Crystal	Symmetry	System	Theory	Calculated band-gap energy [eV]	measured
orthorhombic CsCdAuS2	Cmme, no. 67	lattice parameters and atomic positions from r2SCAN+rVV10	DD-RSH-CAM with spin-orbit coupling	3.7	CsCdAuS2 (phase not stated): band gap 3.0 eV
beta-pyrochlore KOs2O6	-	-	HSE06+D3	0.3	band gap 0 eV (β-pyrochlore, a metal, no gap)
monoclinic Tl2Hg3Te4	C2/c, no. 15	lattice parameters and atomic positions from r2SCAN+rVV10	G₀W₀@r²SCAN	1.4	optical gap 0.9 eV (at an unstated temperature)
monoclinic SnNb2O6	C2/c, no. 15	structure from r2SCAN relaxation	G₀W₀@PBE	3.1	optical gap 2.3 eV (powder, diffuse reflectance)
monoclinic RbInS2	C2/c, no. 15	lattice parameters and atomic positions from r2SCAN+rVV10	PBE0	4.0	-
BeAl2O4	Pnma	-	HSEsol	8.5	band gap 9.0 eV (single crystal, 300 K, estimate from VUV reflection and luminescence excitation spectra)
CaZnOS	P63mc	on the r2SCAN structure	G₀W₀@HSE06	4.8	band gap 4.27 eV (powder, diffuse reflectance)
monoclinic Tl2TeI6	P21/c, no. 14	-	r²SCAN+rVV10, corrected for spin-orbit coupling	1.5	optical gap 1.47 eV (optical)
russellite Bi2WO6	-	structure from r2SCAN relaxation	DD-RSH-CAM with spin-orbit coupling	3.9	-
trigonal Cs3Sb2Cl9	P321, no. 150	lattice parameters and atomic positions from r2SCAN+rVV10	PBEsol-1/2	3.4	optical gap 2.96 eV (powder, diffuse reflectance)
double perovskite Cs2TlAgBr6	-	-	HSE06	0.1	band gap 0.95 eV (double perovskite, direct, parity-forbidden transition)
tetragonal VMoO5	P4/n, no. 85	cell and atomic positions from r²SCAN+U+rVV10	HSE06	3.1	band gap 1.6 eV (photoacoustic spectroscopy)